{"compound": "ZnS", "space_group": "No. 156", "system": "under biaxial strain of -2.4% in the (0001) plane", "method": "MACE-MPA-0 (machine-learned potential)", "volume [Å³/atom]": 20, "observed": "unstrained ZnS (10-layer polytype, P63mc): volume 19.76 Å³/atom (diffraction)"}
{"compound": "ordered Ta0.25Nb0.75N", "space_group": "No. 166", "system": "at p = 1.5 GPa", "method": "PBEsol", "volume [Å³/atom]": 10}
{"compound": "Ga3P2As", "space_group": "No. 156", "method": "CHGNet 0.3.0 (machine-learned potential)", "volume [Å³/atom]": 22}
{"compound": "Zn2Ge2N3Cl3", "space_group": "No. 146", "method": "PBEsol", "volume [Å³/atom]": 14}
{"compound": "Bi2Mg2Ca", "space_group": "No. 164", "system": "under biaxial strain of +1% in the (0001) plane", "method": "PBE+D3(BJ)", "volume [Å³/atom]": 30, "observed": "unstrained Bi2Mg2Ca (P-3m1): volume 29.57 Å³/atom (173 K, diffraction)"}
{"compound": "beta-Ge3N4", "system": "under biaxial strain of -3.6% in the (0001) plane", "method": "PBEsol", "volume [Å³/atom]": 12}
{"compound": "NbTi2HfN4", "space_group": "No. 25", "system": "at p = 3 GPa", "method": "PBEsol", "volume [Å³/atom]": 10}
{"compound": "hexagonal WSi2", "system": "under biaxial strain of -4.5% in the (0001) plane", "method": "MACE-MPA-0+D3(BJ) (machine-learned potential)", "volume [Å³/atom]": 12, "observed": "unstrained WSi2 (I4/mmm): volume 13.48 Å³/atom (diffraction)"}
{"compound": "HfTiGe2O8", "space_group": "Pm", "system": "+1.6% uniaxial strain along [010]", "method": "MACE-MPA-0 (machine-learned potential)", "remark": "doubtful", "volume [Å³/atom]": 17}
{"compound": "AlScYN3", "space_group": "No. 44", "method": "PET-OMat-S (machine-learned potential)", "volume [Å³/atom]": 12}
{"compound": "ordered Ba0.5Sr0.5ZrO3", "space_group": "No. 225", "system": "under biaxial strain of +1.6% in the (111) plane", "method": "rigid-ion Morse (force field)", "volume [Å³/atom]": 15}
{"compound": "WNbO4", "space_group": "No. 65", "method": "PBE", "volume [Å³/atom]": 12}
{"compound": "AuPd", "space_group": "No. 166", "system": "under biaxial strain of +0.75% in the (10-10) plane", "method": "PBE", "volume [Å³/atom]": 17}
{"compound": "AgRu", "space_group": "No. 123", "method": "r2SCAN", "volume [Å³/atom]": 15}
{"compound": "ordered InGa0.5Al0.5O3", "space_group": "No. 187", "system": "under biaxial strain of -1% in the (0001) plane", "method": "MACE-MPA-0 (machine-learned potential)", "volume [Å³/atom]": 11}
{"compound": "zinc-blende PbSe", "method": "PBEsol", "volume [Å³/atom]": 39, "observed": "PbSe (Fm-3m): volume 28.67 Å³/atom (298 K, diffraction)"}